We ran hybrid DFT (HSE06) on Nb7V (I4/mmm) (remark: doubtful: it includes the strain energy of another functional's geometry) and found that its formation energy is 0.04 eV/atom.

We ran r²SCAN+D3(BJ) on LiScI4 (P2/m) and found that its formation energy is -1.66 eV/atom.

When ordered VGe0.75Sn0.25 (R3m) is calculated with DFT (PBEsol), the formation energy is 0.07 eV/atom.

We ran hybrid DFT (HSE06) on ordered Mg0.75Zn0.25Au (P4/mmm) (remark: doubtful: it includes the strain energy of another functional's geometry) and found that its formation energy is -0.51 eV/atom.

We ran LAK on CaCu2GeS4 (I222) (remark: doubtful: it includes the strain energy of another functional's geometry) and found that its formation energy is -0.93 eV/atom.

We ran PET-OMat-S (machine-learned potential) on ordered In0.5Al0.5BP2 (Pmm2) and found that its formation energy is -0.10 eV/atom.

When RbICl2 (rubidium dichloroiodide) (P63/mmc) is calculated with GAM, the formation energy is -1.13 eV/atom. As measured, RbICl2 (Pnma) has a formation enthalpy of -491.3 kJ/mol (powder, reaction calorimetry with aqueous silver nitrate).

We ran PET-OMat-S (machine-learned potential) on Pb6Se3S2 (C2/m) and found that its formation energy is -0.41 eV/atom.

When Al5C3N (P63mc) is calculated with DFT (PBEsol), the formation energy is -0.36 eV/atom.

We ran hybrid DFT (HSE06) on In2Ge2S7 (C2/m) (remark: doubtful: it relaxed to a cell whose proportions differ from the given one's by over 8%) and found that its formation energy is -0.30 eV/atom.

We ran DFT (PBEsol) on Ra3SrCa2Se3Te3 (Cm) and found that its formation energy is -1.78 eV/atom.

When AgPS3 (Immm) is calculated with DFT (r2SCAN), the formation energy is -0.11 eV/atom.

We ran vdW-DF3-opt1 on CuInSn (R-3m) (remark: doubtful: it includes the strain energy of another functional's geometry) and found that its formation energy is -0.01 eV/atom.

When BaMoSe4 (I41/a) is calculated with WC (remark: doubtful: it includes the strain energy of another functional's geometry), the formation energy is -0.76 eV/atom.

We ran DFT (r2SCAN) on ordered Ge0.1Si0.9 (Imm2) and found that its formation energy is 0.00 eV/atom.

We ran MS0 on HfAuZn (P-6m2) and found that its formation energy is -0.52 eV/atom.

We ran PET-OMat-S (machine-learned potential) on LiGaSe2 (lithium gallium selenide) (P3m1) and found that its formation energy is -0.82 eV/atom.

When Zr5Co4Cu (P4/mmm) is calculated with DFT (r2SCAN), the formation energy is -0.15 eV/atom.

We ran mBEEF on InWO4 (Cmmm) (remark: doubtful: it includes the strain energy of another functional's geometry) and found that its formation energy is -1.93 eV/atom.

When MgScInZn (Pmmm) is calculated with OFR2, the formation energy is -0.31 eV/atom.

When Y3Ni2Cu (P4/mmm) is calculated with DFT (r2SCAN), the formation energy is -0.30 eV/atom.

When InAl3N3As (Pm) is calculated with DFT (LDA), the formation energy is -0.83 eV/atom.

When La3Y3In3Mg2Al (Imm2) is calculated with hybrid DFT (HSE06), the formation energy is -0.48 eV/atom.

We ran r²SCAN+SOC on PtRh2Cu (Cmmm) and found that its formation energy is 0.02 eV/atom.